Simulation summary

According to DFT (LDA), InZr2C MAX phase (-1% isotropic strain within the (0001) plane) has a theoretical band gap of 0.00 eV.
At the DFT (PBE) level, a 2D form of ScSbSeTe2 shows a theoretical smallest direct gap of 0.892 eV.
At the DFT (PBEsol) level, Al7PtTi4 (Pmmm) shows a volume of 15.5 Å³ per atom.
According to DFT (PBEsol), MnCoTi2O6 (R3) has a formation energy from the elements of -2.33 eV/atom.
According to PBE+D3(BJ), α-BiI (C2/m) (C2/m (form 2) before relaxation) has a formation energy from the elements of -0.50 eV/atom.
According to DFT (PBE), In2AlP3 (P3m1) (-1% biaxial strain in the (11-20) plane) (remark: without LO-TO splitting) has a highest-frequency Γ mode without LO–TO splitting of 425 cm-1.
According to MACE-MPA-0 (machine-learned potential), Ti3NiSi4 (Pm) has a volume of 14.0 Å³ per atom.
According to r²SCAN+rVV10, AlBAs2 (Cmm2) has an average DOS within approximately ±0.2 eV of the Fermi level of 0.059 states/eV per atom.
According to GFN1-xTB (tight binding), GeSi2N4 (P21/m) (+1% isotropic strain within the (001) plane) has a strain energy Es of 2.165 meV atom⁻¹ and a direction-averaged in-plane stress σip (positive for tension) of 2.960 GPa.
According to AM05, In2Ag (R-3m) has a volume of 22.2 Å³ per atom. As measured, In2Ag (I4/mcm) has a volume of 22.17 Å³/atom (diffraction).
At the DFT (LDA) level, TaYO4 (P21) shows a hole effective mass (harmonic mean over directions) of 1.820 m_e.
According to DFT (LDA), RhFeReTi (P4mm) has a formation energy from the elements of -0.11 eV/atom.